DFT results

With rev-vdW-DF2, we obtain for AlB2-type TaB2 (space group P6/mmm) a V/N of 9.1 Å³ per atom. Experiment gives it a volume of 8.81 Å³/atom (diffraction).